Calculated properties

| Formula | Space group | Case | Method | Remark | Result | experiment |
|---|---|---|---|---|---|---|
| In$_{2}$GaAlSb$_{4}$ | R3m | - | PBE0+SOC | - | volume 31.9 Å³/atom | - |
| SrWF$_{6}$ | P312 | - | r2SCAN meta-GGA | doubtful | lowest Γ-point phonon frequency excluding acoustic modes (imaginary reported as negative) 43.11 cm⁻¹ | - |
| Ti3Sn | Pm-3m | +0.5% uniaxial strain along [111] | HSEsol | - | calculated energy band gap 0.00 eV | - |
| Mo$_{3}$N | P$\bar{6}$m2 | - | rMS-RPBEl | - | volume 13.0 Å³/atom | - |
| Zn$_{3}$Al | C2/m | - | r²SCAN+D4 | - | density of states N(E) averaged over approximately E$_{F}$ ± 0.2 eV 0.264 states/eV per atom; Fermi-surface average of v$_{F}$ 14.05 10⁵ m/s | - |
| half-Heusler TiRhBi | - | - | DFT (PBEsol) | - | elastic tensor component C$_{44}$ 43.52 GPa; ν$_{H}$ 0.355; longitudinal sound velocity v$_{l}$ (polycrystalline) 4.447 km s⁻¹; v$_{t}$ (polycrystal) 2.108 km s⁻¹; Debye temperature Θ$_{D}$ from the average sound velocity 261.1 K | - |
| MgCd$_{5}$S$_{6}$ | R3 | - | DFT (PBEsol) | - | lowest Γ-point phonon frequency excluding acoustic modes (imaginary reported as negative) 43.73 cm⁻¹; orientationally averaged electronic relative permittivity ε$_{r}$,∞ 5.767; n$_{∞}$ (orientational average) 2.401 | - |
| hydrogen | Pa$\bar{3}$ | at 4 GPa | vdW-DF | without LO-TO splitting | highest phonon wavenumber at q = 0 (without LO–TO splitting) 4406 cm⁻¹ | H2 (P63/mmc) at ambient pressure: highest zone-centre phonon = 4150 cm⁻¹ (coherent Raman spectroscopy of the Q1(0) vibron) |
| MgSnBr$_{6}$ | R$\bar{3}$ | -1.5% biaxial strain in the (0001) plane | r²SCAN+D3(BJ) | - | lowest Γ-point phonon frequency excluding acoustic modes (imaginary reported as negative) 56.45 cm⁻¹; orientationally averaged electronic relative permittivity ε$_{r}$,∞ 4.574; n$_{∞}$ (orientational average) 2.139 | - |
| CsVOBr$_{4}$ | C2 | - | N12-SX | - | calculated energy band gap 1.89 eV | - |
| Pb$_{5}$SnS$_{5}$Te | P3m1 | -3% biaxial strain in the (11-20) plane, other dimensions held | r²SCAN+rVV10 | without LO-TO splitting | highest phonon wavenumber at q = 0 (without LO–TO splitting) 254 cm⁻¹ | - |
| YRu$_{2}$GeSi | I4mm | +2% biaxial strain in the (001) plane | PET-OMat-S (machine-learned potential) | - | lowest Γ-point phonon frequency excluding acoustic modes (imaginary reported as negative) 117.2 cm⁻¹ | - |
| HgZnSe$_{2}$ | P$\bar{4}$m2 | at 1.5 GPa | N12-SX | - | calculated direct gap E$_{g}$,dir 0.924 eV | - |
| Pt$_{7}$Ag | Fm$\bar{3}$m | - | PET-OMat-S (machine-learned potential) | - | longitudinal sound velocity v$_{l}$ (polycrystalline) 3.914 km s⁻¹; v$_{t}$ (polycrystal) 1.690 km s⁻¹; Debye temperature Θ$_{D}$ from the average sound velocity 226.8 K | - |
| HfZr$_{2}$NbN$_{4}$ | P3m1 | - | PET-OMat-S (machine-learned potential) | - | lowest Γ-point phonon frequency excluding acoustic modes (imaginary reported as negative) 95.03 cm⁻¹ | - |
| CoPdSn$_{4}$ | P4/mmm | - | MACE-MPA-0 (machine-learned potential) | - | bulk elastic modulus 79 GPa | - |
| MgV$_{2}$Se$_{4}$ | C2/m | - | PBEsol+DMFT | - | largest screened d-shell local moment in the paramagnetic phase 0.993 μ_B; largest unscreened (instantaneous) d-shell local moment 2.059 μ_B; quasiparticle mass enhancement 2.204 | - |
| PbZn$_{3}$Te$_{2}$Se$_{2}$ | Cmm2 | - | PET-OMat-S (machine-learned potential) | - | bulk elastic modulus 34 GPa | - |
| In$_{3}$AlN$_{3}$Sb | P3m1 | on the lattice of In3AlN3As | DFT (PBEsol) | without LO-TO splitting | highest phonon wavenumber at q = 0 (without LO–TO splitting) 742 cm⁻¹ | - |
| ScHfRhZn | P4mm | - | AM05 | - | calculated energy band gap 0.00 eV | - |
| kesterite-type Cu$_{2}$HgSnS$_{4}$ | - | - | HSE06 hybrid DFT | - | calculated direct gap E$_{g}$,dir 0.620 eV | Cu2HgSnS4 (I-42m): band gap = 0.9 eV (powder, diffuse reflectance) |
| silicon carbide | Cmmm | at 3 GPa | rev-vdW-DF2 | - | volume 14.2 Å³/atom | SiC (R3m) at ambient pressure: volume = 10.35 Å³/atom (diffraction) |
| LaYCuGe | Amm2 | - | DFT (PBEsol) | - | lowest Γ-point phonon frequency excluding acoustic modes (imaginary reported as negative) 99.66 cm⁻¹; dimensionless electron–phonon coupling λ$_{el}$-ph 0.779; mean free path of electrons at 300 K 1.936 nm | - |
| Ag4SnSb | P4/mmm | +1% biaxial strain in the (110) plane | OFR2 | - | density of states N(E) averaged over approximately E$_{F}$ ± 0.2 eV 0.340 states/eV per atom; strain energy per atom 1.107 meV/atom; average of the two in-plane principal stresses (tension taken as positive) 0.954 GPa | - |
| MgAl$_{2}$SiO$_{6}$ | R$\bar{3}$ | - | HSE06+BSE | - | BSE refractive index at 589 nm 1.789 | - |
| barium disulfide | I4/mcm | +1.5% biaxial strain in the (001) plane | DD-r²SCANH | - | calculated direct gap E$_{g}$,dir 3.362 eV | - |
| KRh$_{2}$P$_{2}$ | I4/mmm | - | BEEF-vdW | - | volume 20.7 Å³/atom | volume = 19.59 Å³/atom (diffraction) |
| Ti$_{4}$CN$_{3}$ | Pmmm | - | HISS | - | calculated energy band gap 0.00 eV | - |
| YScPdPt | Amm2 | on the lattice of YScPdCu | r²SCAN+SOC | - | density of states N(E) averaged over approximately E$_{F}$ ± 0.2 eV 0.653 states/eV per atom; Fermi-surface average of v$_{F}$ 4.104 10⁵ m/s | - |
| vanadium disulfide | R3m | -3.6% uniaxial strain along [1-100] | r²SCAN+rVV10 | - | calculated energy band gap 0.00 eV | - |
| Mo$_{3}$Nb$_{3}$Pt$_{2}$ | R32 | - | DFT (PBEsol) | - | elastic tensor component C$_{44}$ 126.2 GPa; ν$_{H}$ 0.327; longitudinal sound velocity v$_{l}$ (polycrystalline) 5.554 km s⁻¹; v$_{t}$ (polycrystal) 2.814 km s⁻¹; Debye temperature Θ$_{D}$ from the average sound velocity 372.2 K | - |
| Al$_{5}$N$_{4}$As | I$\bar{4}$m2 | - | r2SCAN meta-GGA | without LO-TO splitting | highest phonon wavenumber at q = 0 (without LO–TO splitting) 759 cm⁻¹ | - |